Fe2 Ni5 Rh1 [#47] was studied in PBE, where its N(E) within ~0.2 eV of EF equals 0.724 states/eV per atom, its spin polarization near EF equals -43.70 % and its largest local spin magnetic moment μ_spin equals 2.952 Bohr magnetons.
Within PBE, Ag3 Al1 Co2 [#10] is found to have a N(E) within ~0.2 eV of EF of 0.991 states/eV per atom, a spin polarization near EF of -61.37 % and a largest local spin magnetic moment μ_spin of 1.089 Bohr magnetons.
manganese disulfide (MnS₂) [#58] (ε_[100] = +1.5%, uniaxial) was studied in r²SCAN (remark: doubtful), where its N(E) within ~0.2 eV of EF equals 0.200 states/eV per atom.
B3 In1 N3 Sb1 [#25] (at p = 2 GPa) was studied in r2SCAN+rVV10 (remark: doubtful), where its N(E) within ~0.2 eV of EF equals 0.165 states/eV per atom.
As1 B1 In1 N1 [#160] (at p = 2 GPa) was studied in r²SCAN, where its N(E) within ~0.2 eV of EF equals 0.146 states/eV per atom.
A two-dimensional (2D) nanosheet of Bi1 Cl1 Hf1 was studied in PBE, where its N(E) within ~0.2 eV of EF equals 0.594 states/eV per atom.
Within LAK, Al1 Ni4 Ti3 [#229] is found to have a N(E) within ~0.2 eV of EF of 1.096 states/eV per atom.
Mo1 N2 Nb1 [#166] was studied in PBE, where its N(E) within ~0.2 eV of EF equals 0.677 states/eV per atom and its average Fermi velocity equals 5.369 10⁵ m/s.
Within r²SCAN, Ba2 O6 Ru1 Sn1 [#225] is found to have a N(E) within ~0.2 eV of EF of 0.464 states/eV per atom, a spin polarization near EF of -92.48 % and a largest local spin magnetic moment μ_spin of 1.484 Bohr magnetons.
Co1 Fe1 Ni1 [#107] (under biaxial strain of -1% in the (100) plane) was studied in r²SCAN, where its N(E) within ~0.2 eV of EF equals 0.778 states/eV per atom, its average Fermi velocity equals 3.449 10⁵ m/s, its spin polarization near EF equals -67.05 % and its largest local spin magnetic moment μ_spin equals 2.874 Bohr magnetons.
Within r²SCAN, Li2Sr [Fd-3m] is found to have a N(E) within ~0.2 eV of EF of 0.872 states/eV per atom.
Hf1 Nb2 O6 [#164] was studied in PBEsol (remark: doubtful), where its N(E) within ~0.2 eV of EF equals 0.248 states/eV per atom.
Within revPBE, Ag5 Cu1 Ga1 Sn1 [#25] (at p = 2.5 GPa) is found to have a N(E) within ~0.2 eV of EF of 0.273 states/eV per atom.
Within PBE, C1 Ge1 Mn3 [#221] is found to have a N(E) within ~0.2 eV of EF of 0.681 states/eV per atom, a spin polarization near EF of -35.62 % and a largest local spin magnetic moment μ_spin of 1.026 Bohr magnetons.
Within PBE, Ag1 Au1 Sn2 [#187] (in the unit cell of AuCuSn₂) is found to have a N(E) within ~0.2 eV of EF of 0.345 states/eV per atom.
bcc indium was studied in BLYP, where its N(E) within ~0.2 eV of EF equals 0.531 states/eV per atom and its average Fermi velocity equals 12.11 10⁵ m/s.
D019 Ti₃Sn (at p = 6 GPa) was studied in WC, where its N(E) within ~0.2 eV of EF equals 0.984 states/eV per atom.
Within PBEsol, ErNbO4 [I-4m2] (+1.5% biaxial strain in the (001) plane) is found to have a N(E) within ~0.2 eV of EF of 1.062 states/eV per atom, a spin polarization near EF of -100 %, a largest local spin magnetic moment μ_spin of 2.854 Bohr magnetons, an energy difference ΔE with respect to the unstrained lattice of 5.362 meV atom⁻¹ and a mean in-plane normal stress in the tension-positive convention of 3.912 GPa.
Hg1 Sb1 Te2 [#187] was studied in PBE+rVV10L (remark: doubtful), where its N(E) within ~0.2 eV of EF equals 0.822 states/eV per atom and its average Fermi velocity equals 3.184 10⁵ m/s.
Ge2 Si2 Ta1 Ti3 [#47] was studied in optB88-vdW, where its N(E) within ~0.2 eV of EF equals 0.591 states/eV per atom.
HfTa4C5 [C2/m] (+1.5% shear strain between [010] and [001]) was studied in PBEsol, where its N(E) within ~0.2 eV of EF equals 0.276 states/eV per atom, its energy difference ΔE with respect to the unstrained lattice equals 2.119 meV atom⁻¹ and its τ equals 4.026 GPa.
Within PBEsol, Ti1 W1 [#65] (biaxially strained by +2% in the (001) plane, cell otherwise fixed) is found to have a N(E) within ~0.2 eV of EF of 1.373 states/eV per atom, an average Fermi velocity of 4.035 10⁵ m/s, an energy difference ΔE with respect to the unstrained lattice of 18.21 meV atom⁻¹ and a mean in-plane normal stress in the tension-positive convention of 8.921 GPa.
ordered Hf₀.₅Zr₀.₅N [#187] (ε_[0001] = +3.6%, uniaxial) was studied in r²SCAN, where its N(E) within ~0.2 eV of EF equals 0.313 states/eV per atom.
When TaSi2 (P6422) is measured, the shear modulus is 151 GPa (295 K, resonant ultrasound spectroscopy), the Young's modulus is 337 GPa (293 K), the C11 is 375.3 GPa (resonant ultrasound spectroscopy), the C12 is 78.4 GPa (resonant ultrasound spectroscopy) and the C13 is 90.1 GPa (resonant ultrasound spectroscopy). C40 tantalum disilicide was studied in r²SCAN, where its N(E) within ~0.2 eV of EF equals 0.330 states/eV per atom, its Hill-averaged shear modulus GH equals 157.0 GPa, its modulus of elasticity (Hill average) equals 371.8 GPa, its c11 equals 384.3 GPa, its c12 equals 75.22 GPa and its c13 equals 92.16 GPa.